Compound	Space group	System	experimental value	Method	Mean atomic volume [Å3/atom]
Rb3NiGe2O7	C2/c	-	-	PBE+U	19.0
Hf2ZrTiSe8	P-3m1	-2.4% biaxial strain in the (0001) plane	-	optB88-vdW	24.2
GeSi3	P3m1	-	-	PW91	21.2
Al7As6Sb	I-4m2	-	-	GGA-PBEsol	23.8
Sn5GePb4	Imm2	-	-	PET-MAD-S 1.6 (machine-learned potential)	36.6
delafossite CuAlO2	R-3m	-	volume 10.04 Å³/atom (diffraction)	PET-OMat-S (machine-learned potential)	10.2
CdZnTe2	R3m	-	-	DFT-LDA	30.4
W4Se5Te3	P3m1	-1.5% equibiaxial strain in (0001)	-	PET-MAD-S 1.6+D3(BJ) (machine-learned potential)	21.9
Ga7P5As2	R3m	+1.5% equibiaxial strain in (10-10)	-	revPBE+D3	22.1
fcc Cu	-	-	volume 11.81 Å³/atom (diffraction)	GGA-PBE	12.1
Ni2In3	C2/m	at a pressure of 0.5 GPa	Ni2In3 (P-3m1) at ambient pressure: volume 17.65 Å³/atom (diffraction)	GGA-PBEsol	17.5
Tl2Ga2Se3Te	P3m1	-	-	PBE+D3(BJ)	28.5